Calculated properties

Q: What does DFT-r2SCAN give for BaPtPb3 (space group I4mm)?
A: The frequency of the lowest Γ-point optical mode (negative values denote imaginary frequencies) is 39.82 1/cm.

Task: estimate the r²SCANh result for Mg2ZnTe3 (space group Cmc2_1).
Answer: calculated band-gap energy 3.3 eV

Task: estimate the DFT-r2SCAN result for Cu2Sb-type MnAlGe (space group P4/nmm) (under uniaxial strain of +1% in the [001] direction).
Answer: calculated band-gap energy 0.0 eV
In the lab, unstrained MnAlGe (P4/nmm) shows a band gap of 0 eV (metallic, no gap).

Q: What does r²SCAN+D3(BJ)-ATM give for BeCdO2 (space group I-42d)?
A: The V/N is 10 Å3/atom.

Task: estimate the DFT (LDA) result for Ag2In2SeSTe2 (space group P1).
Answer: alloy formation enthalpy from the Cc parent compounds AgInSTe and AgInSeTe 0.275 meV/atom and largest normal-mode wavenumber at the simulation cell's Brillouin-zone center 293.8 1/cm

Task: estimate the DFT-PBEsol result for Cd2As3P (space group C2) (remark: doubtful).
Answer: static relative permittivity 20

Q: What does DFT (LDA) give for Cu3AsS2Se2 (space group C2)?
A: The V/N is 19 Å3/atom.

Q: What does DFT-PBEsol give for BAl4Sb5 (space group I-4)?
A: The transverse elastic wave velocity in the polycrystal is 2.748 km/s and the elastic Debye temperature θD is 305.0 K.

Task: estimate the r²SCAN+SOC result for TaNbSi (space group Fmmm).
Answer: ΔEf -0.6 eV/atom

Q: What does r²SCAN+rVV10 give for CaPb2F6 (space group Immm)?
A: The effective mass of electrons is 0.73 mₑ.

Task: estimate the DFT-HSE06 result for RuRhAu2 (space group F222).
Answer: density of states within about 0.4 eV of the Fermi energy 0.784 states/eV per atom, largest normal-mode wavenumber at the simulation cell's Brillouin-zone center 204.8 1/cm and alloy formation enthalpy from the I41/amd parent compounds RhAu and RuAu 71.07 meV/atom

Task: estimate the optPBE-vdW result for HfMoS3Te (space group P3m1) ((0001) in-plane biaxial strain of -0.8%).
Answer: density of states within about 0.2 eV of the Fermi energy 0.322 states/eV per atom, strain energy 1.913 meV/atom and mean in-plane stress σ∥ (positive = tensile) -1.582 GPa

Task: estimate the GAM result for K3HCl2 (space group P-3m1).
Answer: elastic constant C13 11.06 GPa, elastic constant C33 27.12 GPa, elastic constant C44 11.43 GPa, νH 0.264, longitudinal acoustic velocity (polycrystalline average) 3.991 km/s and transverse elastic wave velocity in the polycrystal 2.260 km/s

Q: What does DFT-r2SCAN give for Zn5Ag (space group P4/mmm)?
A: The mass density is 8.183 g/cc, the average nearest-neighbor distance is 2.710 Å, the cell length a is 2.759 Å, the lattice constant c is 11.59 Å and the avg. NN distance at the Zn site (12 neighbors) is 2.740 Å.

Task: estimate the PET-OMAD-S+D3(BJ) (machine-learned potential) result for KLi2P (space group Pmmn).
Answer: V/N 20 Å3/atom

Q: What does DFT (LDA) give for Rb2MgI3Cl (space group Immm)?
A: The ΔEf is -1.7 eV/atom.